Simulation summary

Crystal	Space group	System	Theory	Remark	Result	expt.
BaLaZn4	P6/mmm	-	r2SCAN meta-GGA	-	cell parameter a 4.718 Å; cell parameter along the c axis 7.910 Å; calculated density 5.858 g cm⁻³; mean nearest-neighbor separation 2.944 Å	-
AlPS4	I-4	-3% biaxial strain in the (001) plane	r2SCAN meta-GGA	-	cell parameter a 5.422 Å; cell parameter along the c axis 9.005 Å; calculated density 2.336 g cm⁻³; mean nearest-neighbor separation 2.084 Å; shortest P–X distance (X in the first shell) 2.047 Å; distance from P to its farthest first-shell neighbor 2.047 Å	-
AlNiGe	F-43m	-	r2SCAN meta-GGA	-	cell parameter a 5.590 Å; calculated density 6.019 g cm⁻³; mean nearest-neighbor separation 2.421 Å; shortest Ni–X distance (X in the first shell) 2.421 Å; distance from Ni to its farthest first-shell neighbor 2.421 Å	-
Ti4AlC2S	P-6m2	-	r2SCAN meta-GGA	-	cell parameter a 3.129 Å; cell parameter along the c axis 12.45 Å; calculated density 4.319 g cm⁻³; mean nearest-neighbor separation 2.268 Å	-
AlY3O	Pm-3m	-	r2SCAN meta-GGA	-	cell parameter a 4.720 Å; calculated density 4.892 g cm⁻³; mean nearest-neighbor separation 2.555 Å	-
CuCoWTi	Pmmm	-1% uniaxial strain along [001]	r2SCAN meta-GGA	-	cell parameter a 3.589 Å; lattice parameter b 3.757 Å; cell parameter along the c axis 3.894 Å; calculated density 11.20 g cm⁻³; mean nearest-neighbor separation 2.598 Å; shortest Ti–X distance (X in the first shell) 2.598 Å	-
SnTaZrSe6	P3m1	-	r²SCAN+rVV10	-	cell parameter a 3.704 Å; cell parameter along the c axis 18.65 Å; calculated density 6.481 g cm⁻³; mean nearest-neighbor separation 2.663 Å	-
Ga3PSb2	I-4m2	at 1.5 GPa	r2SCAN meta-GGA	-	cell parameter a 4.147 Å; cell parameter along the c axis 17.57 Å; calculated density 5.316 g cm⁻³; mean nearest-neighbor separation 2.512 Å; shortest P–X distance (X in the first shell) 2.429 Å; distance from P to its farthest first-shell neighbor 2.429 Å	-
PbCl4	I-42m	at 6 GPa	HSE06+D3	-	cell parameter a 4.894 Å; cell parameter along the c axis 10.07 Å; calculated density 4.808 g cm⁻³; mean nearest-neighbor separation 2.353 Å; shortest Cl–X distance (X in the first shell) 2.353 Å; distance from Cl to its farthest first-shell neighbor 2.353 Å	-
In2Te	C2/m	-1.5% biaxial strain in the (001) plane	DFT (PBEsol)	-	cell parameter a 12.76 Å; lattice parameter b 4.282 Å; cell parameter along the c axis 6.357 Å; calculated density 6.854 g cm⁻³; mean nearest-neighbor separation 3.030 Å; shortest In–X distance (X in the first shell) 3.025 Å	unstrained In2Te (phase not stated): density = 6.47 g/cm³
CuCaF6	R-3	+1.6% biaxial strain in the (0001) plane	r2SCAN meta-GGA	doubtful: two programs disagree under PBEsol	cell parameter a 5.096 Å	-
wurtsalt ZrZnN2	P3m1	at 10 GPa	r2SCAN meta-GGA	-	cell parameter a 3.233 Å; cell parameter along the c axis 5.192 Å; calculated density 6.524 g cm⁻³; mean nearest-neighbor separation 2.003 Å; shortest N–X distance (X in the first shell) 1.903 Å; distance from N to its farthest first-shell neighbor 2.304 Å	-
Zn3Mg2Se4Te	Imm2	at 4 GPa	r2SCAN meta-GGA	-	cell parameter a 4.049 Å; lattice parameter b 4.073 Å; cell parameter along the c axis 28.83 Å; calculated density 4.807 g cm⁻³; mean nearest-neighbor separation 2.467 Å; shortest Zn–X distance (X in the first shell) 2.427 Å	-
Pb4CdS3Se2	R3m	-	HSE06 hybrid DFT	-	cell parameter a 4.206 Å; cell parameter along the c axis 51.51 Å; calculated density 7.546 g cm⁻³; mean nearest-neighbor separation 2.938 Å	-
AlCsSe3	Cc	+1.6% biaxial strain in the (001) plane	HSE06 hybrid DFT	doubtful: two programs disagree under PBEsol	cell parameter a 8.497 Å; cell parameter along the c axis 6.806 Å; shortest Cs–X distance (X in the first shell) 3.739 Å; distance from Cs to its farthest first-shell neighbor 4.160 Å	-
HfZnCu2S4	I-42m	+1.6% biaxial strain in the (001) plane	r2SCAN meta-GGA	-	cell parameter a 5.538 Å; cell parameter along the c axis 10.38 Å; calculated density 5.208 g cm⁻³; mean nearest-neighbor separation 2.334 Å; shortest S–X distance (X in the first shell) 2.318 Å; distance from S to its farthest first-shell neighbor 2.414 Å	-
GaN	Cmc21	-	r2SCAN meta-GGA	-	cell parameter a 3.189 Å; lattice parameter b 5.523 Å; cell parameter along the c axis 5.194 Å; calculated density 6.079 g cm⁻³; mean nearest-neighbor separation 1.949 Å; average bond length from Ga to its 4 closest atoms 1.951 Å	GaN (P63mc): density = 6.095 g/cm³
tetragonal VLaO4	-	-	DFT (PBEsol)	-	cell parameter a 7.428 Å; cell parameter along the c axis 6.493 Å; calculated density 4.706 g cm⁻³; mean nearest-neighbor separation 1.837 Å; shortest V–X distance (X in the first shell) 1.714 Å; distance from V to its farthest first-shell neighbor 1.714 Å	a = 7.458, c = 6.542 Å (X-ray diffraction)
AlSiCN	P3m1	-0.8% uniaxial strain along [11-20]	r2SCAN meta-GGA	-	cell parameter a 3.087 Å; cell parameter along the c axis 5.025 Å; calculated density 3.262 g cm⁻³; mean nearest-neighbor separation 1.843 Å; shortest Al–X distance (X in the first shell) 1.893 Å; distance from Al to its farthest first-shell neighbor 2.001 Å	-
MgZnO2	Pmn21	-0.8% biaxial strain in the (001) plane	r2SCAN meta-GGA	-	cell parameter a 3.235 Å; lattice parameter b 5.436 Å; cell parameter along the c axis 5.586 Å; calculated density 4.114 g cm⁻³; mean nearest-neighbor separation 1.942 Å; shortest Mg–X distance (X in the first shell) 1.940 Å	-
InNiRhSc	Imm2	-	r2SCAN meta-GGA	doubtful: a reported test of magnetic order or of stability may not show what is said of it	cell parameter a 4.534 Å; lattice parameter b 4.537 Å; cell parameter along the c axis 6.162 Å	-
BeZn2Te3	P3m1	at 0.5 GPa	HSE06 hybrid DFT	-	cell parameter a 4.211 Å; cell parameter along the c axis 10.36 Å; calculated density 5.456 g cm⁻³; mean nearest-neighbor separation 2.539 Å; shortest Te–X distance (X in the first shell) 2.427 Å; distance from Te to its farthest first-shell neighbor 2.644 Å	-
Mn3V6Ti2Hf	Immm	-	r2SCAN meta-GGA	-	cell parameter a 4.207 Å; lattice parameter b 8.710 Å; cell parameter along the c axis 8.912 Å; calculated density 7.574 g cm⁻³; mean nearest-neighbor separation 2.501 Å; shortest Ti–X distance (X in the first shell) 2.559 Å	-
Al3As2Sb	I-4m2	at 2 GPa	r2SCAN meta-GGA	-	cell parameter a 4.097 Å; cell parameter along the c axis 17.36 Å; calculated density 4.018 g cm⁻³; mean nearest-neighbor separation 2.486 Å; shortest As–X distance (X in the first shell) 2.461 Å; distance from As to its farthest first-shell neighbor 2.464 Å	-